DFT-PBEsol run on NaMoO2(PO4) [Fddd], compare: structure finished: volume calculated with the PBEsol functional = 14.60 A^3/atom, E_form at the PBEsol level = -2.142 eV/atom [experiment: NaMoO2(PO4) (P21/c): volume 12.76 Å³/atom (diffraction)]
DFT-PBEsol run on Zr2RePd [Fm-3m], compare: structure finished: volume calculated with the PBEsol functional = 17.66 A^3/atom, E_form at the PBEsol level = -0.465 eV/atom
DFT-PBEsol run on Mo2MnB4 [Immm], compare: mixture finished: volume calculated with the PBEsol functional = 9.06 A^3/atom, E_form at the PBEsol level = -0.386 eV/atom, highest PBEsol on-site magnetic moment = 1.89 μ_B
DFT-PBEsol run on Zr3Sn2C2 [P-3m1], compare: mixture finished: volume calculated with the PBEsol functional = 17.44 A^3/atom, E_form at the PBEsol level = -0.768 eV/atom
DFT-PBEsol run on Ni7Cd2B7 [Cmcm], compare: mixture finished: volume calculated with the PBEsol functional = 9.34 A^3/atom, E_form at the PBEsol level = -0.237 eV/atom
DFT-PBEsol run on BaBeSi [P6_3/mmc], compare: mixture finished: volume calculated with the PBEsol functional = 23.31 A^3/atom, E_form at the PBEsol level = -0.190 eV/atom
DFT-PBEsol run on Ba4Al2Hf2O11 [P63/mmc], compare: mixture finished: volume calculated with the PBEsol functional = 14.28 A^3/atom, E_form at the PBEsol level = -3.205 eV/atom
DFT-PBEsol run on beta-NiH, compare: elements finished: volume calculated with the PBEsol functional = 6.18 A^3/atom, E_form at the PBEsol level = -0.136 eV/atom [experiment: formation enthalpy -4.4 kJ/mol]